Calculated properties

Y$_5$NiSe$_4$ (I4/m), bromine atom occupying a selenium lattice site (Br$_\text{Se}$), 1 in every 12 substituted
functional: PBEsol
density of electronic states g(E) within roughly 0.4 eV on either side of the Fermi level: 0.589 states/eV per atom

VReMoO$_8$ (P3m1)
functional: r2SCAN
remark: doubtful: it includes the strain energy of another functional's geometry
ΔE$_{mix}$ vs. P$\bar{3}$m1 VMo$_2$O$_8$ and P$\bar{3}$m1 VRe$_2$O$_8$: -9.384 meV/atom

Au$_3$InGaSn (P2$_1$/m), neutral vacancy on the tin sublattice (V$_\text{Sn}$), 24-atom supercell, referenced to the pure elements
functional: HSE06
remark: doubtful: it includes the strain energy of another functional's geometry
energy of formation: 0.9 eV

CdZn$_2$S$_2$Te (P3m1), (11$\bar{2}$0) surface, d$_{slab}$ = 8.1 Å
functional: SG4
E$_{vac}$ − E$_{VBM}$: 5.4 eV

Ba$_3$Au$_4$, (010) thin film, ~12 Å thick
functional: HSE06
remark: doubtful: this k-mesh is coarse for a metal
work function: 2.5 eV

ordered In$_{0.6}$Ga$_{0.4}$P$_{0.4}$As$_{0.6}$ (Cm)
functional: HSE06
shortest interatomic distance d$_{min}$: 2.372 Å

AgCu$_5$P (P4/mmm), tellurium atom occupying a phosphorus lattice site (Te$_\text{P}$), 1 in every 4 substituted
functional: LDA
remark: doubtful: it includes the strain energy of another functional's geometry
substitution energy E$_{sub}$: 1.7 eV

MnFe$_2$Si (Fm$\bar{3}$m), rhenium atom occupying a manganese lattice site (Re$_\text{Mn}$), 1 in every 8 substituted
functional: PBEsol+DMFT
largest long-lived d-shell local moment in the paramagnetic state: 2.802 Bohr magnetons
largest instantaneous d-shell magnetic moment: 3.114 Bohr magnetons

Co$_2$PtCu$_2$ (Immm), (110) surface, d$_{slab}$ = 4.2 Å
functional: HSE06
remark: doubtful: the cells may be in different spin or electronic states, so their differences needn't come from the stated change
net magnetic moment μ: 0.9 μB/atom

YBiO$_3$ (R$\bar{3}$), (0001) surface, d$_{slab}$ = 19.7 Å
functional: PBEsol
calculated E$_g$: 2.4 eV
experiment: YBiO3 (defective fluorite-type cubic, Fm-3m): smallest direct gap 3.6 eV (film, spectroscopic ellipsometry and optical transmission)

CoCuO$_3$ (R$\bar{3}$)
functional: PBEsol
minimum optical phonon frequency ω$_{min}$ at the Γ point (imaginary modes negative): 159.2 1/cm

MgCdSSe (Pm)
functional: SevenNet-l3i5 (machine-learned potential)
volume per atom: 26 Å³ per atom

BaVS2O8 (R-3), neutral O vacancy (3-fold site), 36-atom cell
functional: r2SCAN
net spin magnetization integrated over the cell: 9 Bohr magnetons
max. atomic spin moment m$_s$: 2.429 Bohr magnetons

ScFeGa$_3$ (Pm$\bar{3}$m), silicon atom occupying a gallium lattice site (Si$_\text{Ga}$) (10-fold site), 1 in every 18 substituted
functional: r2SCAN
substitution energy E$_{sub}$: -0.2 eV

Zr4InSiC2 (11-20) (P-6m2, hexagonal), d_slab = 6.6 Å
functional: PET-OMat-S (machine-learned potential)
surface energy: 1.6 J/m^2

La$_2$Ir$_4$CuSi$_3$ (P$\bar{4}$m2), neutral vacancy on the silicon sublattice (V$_\text{Si}$) (4-fold site), 30 atoms/cell
functional: HSEsol
density of electronic states g(E) within roughly 0.4 eV on either side of the Fermi level: 0.326 states/eV per atom

SrMg$_2$Rh$_2$ (I4/mmm), calcium atom occupying a magnesium lattice site (Ca$_\text{Mg}$), doped with 10% calcium
functional: TM
density of electronic states g(E) within roughly 0.4 eV on either side of the Fermi level: 0.595 states/eV per atom

Sc$_4$ZrPd$_5$ (P4/mmm)
functional: OFR2
remark: doubtful: it includes the strain energy of another functional's geometry
formation energy from the elements: -0.8 eV per atom

IrNi3Si2 (Pmc21), Fe substituting for Ni (next to 8 Ni and 5 Si), 1 in 12
functional: MACE-MPA-0 (machine-learned potential)
substitution energy E$_{sub}$: 0.4 eV

RhCu$_5$ (R32)
functional: r2SCAN+SOC
density of electronic states g(E) within roughly 0.2 eV on either side of the Fermi level: 0.433 states/eV per atom

ordered PbSe$_{0.4}$Te$_{0.6}$ (Immm), (100) surface, d$_{slab}$ = 6.7 Å
functional: HSE06
remark: doubtful: the cells may differ in a second way, such as a distortion that only some of them made, so their differences needn't come from the stated change
calculated E$_g$^dir: 0.837 eV

Y$_2$PdGe$_2$ (P4/mbm), neutral palladium-on-yttrium antisite defect (Pd$_\text{Y}$), 30-atom supercell, referenced to the pure elements
functional: HSE06
remark: doubtful: it includes the strain energy of another functional's geometry
energy of formation: 1.7 eV

TiVGe (P4/nmm)
functional: LDA
remark: doubtful: it includes the strain energy of another functional's geometry
formation energy from the elements: -0.6 eV per atom

Ti$_4$CuGa$_5$ (P4/m), (110) surface, d$_{slab}$ = 4.4 Å
functional: r2SCAN+SOC
work function: 3.8 eV